| crystal | symmetry | system | method | remark | maximum local spin moment [Bohr magnetons] | experiment |
|---|---|---|---|---|---|---|
| CaLa₂O₆Ru | R-3, rhombohedral | - | DFT (PBE) | - | 1.459 | - |
| Hg₂MnS₃ | I-4m2, tetragonal | - | DFT (PBE) | - | 4.108 | - |
| InGa2Al3N6 | P3m1 | neutral Al vacancy (site 3 of 3), 36-atom cell | DFT (PBE) | - | 0.452 | - |
| HfGeZrTiO8 | Pm | N substituting for O (next to 1 Hf and 2 Ti), 12.5% N | DFT (PBEsol) | doubtful | 0.272 | - |
| schafarzikite-type O₄Sb₂Zn | - | tin-on-antimony substitution (Sn_Sb), 1 of 8 replaced | MS2 | - | 0.320 | - |
| CoF₆Na₃ | Fm-3m, cubic | - | PBE+U | - | 3.232 | - |
| ordered VSnS₃Te₀.₅Se₀.₅ | P3m1, trigonal | - | HSE03 | - | 1.592 | - |
| (11-20) CrNaSe₂ surface | R-3m, rhombohedral | 7.6 Å thick film | r2SCAN meta-GGA | - | 3.247 | - |
| alpha-quartz GeO₂ | - | neutral germanium monovacancy (V_Ge), 27-atom simulation cell | DFT-LDA | - | 0.841 | - |
| MgPbSSe | R3m, rhombohedral | chlorine-on-selenium substitution (Cl_Se), doped with 25% chlorine | TASK | - | 0.069 | - |
| H₂NiO₂ | P-3m1, trigonal | - | DFT-LDA | - | 1.556 | ordered moment 2 μB (beta, brucite type, powder, for Ni, neutron diffraction) |
| VPtSi | F-43m | (110) surface, 4.1 Å film | DFT (PBEsol) | - | 0.984 | - |
| N₂SiZn | R3m, rhombohedral | neutral zinc monovacancy (V_Zn), 28-atom simulation cell | PBE+D4+U | - | 0.330 | - |
| RbMnBr3 | P63/mmc | (10-10) surface, 6.6 Å film | DFT (PBE) | - | 4.307 | - |
| Cl₆NiTi | R3, rhombohedral | freestanding sheet, 2 ML | PBE+D3(BJ) | - | 1.419 | - |
| KFeCl3 | Pnma | (001) surface, 21.3 Å film | DFT-LDA | - | 3.475 | - |